Task: estimate the r2SCAN result for Tl2Ir2O7 (Fd-3m).
Answer: magnetic moment 0.2 μB/atom

Task: estimate the r2SCAN result for Pb3SiO5 (P2_1).
Answer: magnetic moment 0.0 μB/atom

Task: estimate the r2SCAN result for a dilute Cu impurity in IrB2 (Pmmn).
Answer: E_sol(Cu) 0.94 eV, heat of solution of copper at its solubility limit 1.04 eV, lattice volume change per dissolved copper atom 5.6 Å³ and excess of the dissolution enthalpy at saturation over its element-referenced value 0.10 eV

Task: estimate the PET-MAD result for the (001) surface of W2B (I4/mcm).
Answer: adsorption energy of intact CO from a machine-learned potential, with geometries optimized by the same potential -2.58 eV

Task: estimate the r²SCAN+rVV10 result for Ag16Zn8FeSn7Te8S24 (Cm).
Answer: density ρ 5.29 g/cm3, energy above the convex hull of competing phases 90 meV/atom, cohesive energy (E_coh) 3.31 eV/atom and density of states at the Fermi level 0.16 per eV per atom

Q: What does HSE06 give for perovskite LuCrO3?
A: The formation energy from the elements is -3.0 eV/atom.

Q: What does r2SCAN give for Nb2OsB2 (P4/mnc)?
A: The elongation of the Wulff shape is 1, the equilibrium morphology flatness is 1.02, the relative area of the most exposed facet family in the Wulff construction is 46 %, the Wulff-shape surface energy Σγ_hkl A_hkl/ΣA_hkl is 2.872 J m⁻², the formation energy of a 5 nm nanoparticle is -0.398 eV/atom and the Wulff crystal sphericity is 0.94.

Q: What does r2SCAN give for Cu2CdGeSeS3 (Cm)?
A: The average volume per atom is 21 A^3/atom.

Task: estimate the r2SCAN result for a (102)-oriented CdIn2SnP4 surface (I-42m).
Answer: surface energy 0.7 J m⁻²

Q: What does r²SCAN+U give for La2FeGaO6 (P21/c)?
A: The G is 86 GPa and the E is 223 GPa.

Q: What does r²SCAN+rVV10 give for Ag2CdSiTeSe3 (Cm)?
A: The density ρ is 5.64 g/cm3, the energy above the convex hull of competing phases is 62 meV/atom and the cohesive energy (E_coh) is 3.23 eV/atom.

Q: What does r2SCAN give for a dilute Sb solute in B20 CoSi (P213)?
A: The E_sol(Sb) is 2.02 eV, the heat of solution of antimony at its solubility limit is 2.21 eV and the lattice volume change per dissolved antimony atom is 9.7 Å³.

Task: estimate the r²SCAN+rVV10 result for LuRh3C (Pm-3m).
Answer: bulk modulus B 231 GPa

Task: estimate the RPBE result for a (-213)-oriented Mn3MoS6 surface (P-1).
Answer: ΔE_CO* (RPBE) -0.50 eV

Task: estimate the r²SCAN+U result for a (001)-oriented Na4CoO3 surface (Cc) (remark: with the H2O split).
Answer: adsorption energy E_ads of H2O on a surface metal or metalloid cation -2.02 eV

Q: What does r2SCAN give for Pd5InP (P4/mmm)?
A: The average volume per atom is 16 A^3/atom.

Task: estimate the HSE06 result for Cu2HgGeTeS3 (Cm).
Answer: magnetic moment 0.0 μB/atom

Q: What does r2SCAN give for monoclinic BiSbO4 (C2/c)?
A: The average volume per atom is 14 A^3/atom.
When BiSbO4 (C2/c) is measured, the volume is 12.86 Å³/atom (293 K, diffraction).

Task: estimate the r2SCAN result for a (010)-oriented YNb2O5N surface (P1).
Answer: surface energy 1.1 J m⁻²

Q: What does r2SCAN give for TlPO3 (P-421c)?
A: The density ρ is 5.83 g/cm3, the energy above the convex hull of competing phases is -102 meV/atom and the cohesive energy (E_coh) is 4.78 eV/atom.

Q: What does RPBE give for a (001)-oriented Sc5Bi4Se surface (I4/mmm)?
A: The adsorption energy of atomic nitrogen at the GGA-RPBE level is 0.40 eV.

Q: What does r2SCAN give for Hf3Ag4Ga4 (Immm)?
A: The average volume per atom is 18 A^3/atom.

Q: What does r2SCAN give for a (015)-oriented HfTaB2 surface (Amm2)?
A: The surface energy is 3.1 J m⁻².

Q: What does an estimate of Ce³⁺'s light (r²SCAN+U ΔSCF and a learned potential's force constants, scaled to measurement) give for SrMgP2O7 (P2_1/c)?
A: The estimated Ce³⁺ 5d→4f emission energy is 3.89 eV.

Task: estimate the PBEsol result for a (20-21)-oriented Mo2Co3Si Laves phase surface (spin-unpolarized).
Answer: surface energy 3.1 J m⁻²

Q: What does DD-r²SCANH with spin-orbit coupling give for chalcopyrite-ordered Ga2SbAs?
A: The calculated VBM–CBM gap is 0.9 eV.
Experimentally, GaAs0.5Sb0.5 (alloy, F-43m) has a band gap of 0.81 eV.

Q: What does r2SCAN give for ZrTi2Te (I-4)?
A: The bulk modulus B is 112 GPa.

Task: estimate the r²SCAN+U with independent particles and HSE06's gap, where absorption reaches 1 per μm result for FeAlO(PO4) (P21/c) (gap: HSE06, wavelength: 589, thickness: 500) (remark: 0.60 eV above the gap).
Answer: E(α = 1 μm⁻¹) 4.54 eV

Q: What does r2SCAN give for PmAlSi (I4_1md)?
A: The G is 64 GPa and the E is 155 GPa.

Task: estimate the r2SCAN result for a (1-11)-oriented ZrBe8Sn7As12P4 surface (P1).
Answer: surface energy 0.9 J m⁻²

Q: What does r²SCAN+rVV10 give for Ba8Bi5Te (I-4)?
A: The G is 16 GPa and the E is 40 GPa.

Q: What does r2SCAN give for SrRuF6 (P-1)?
A: The formation energy from the elements is -2.9 eV/atom.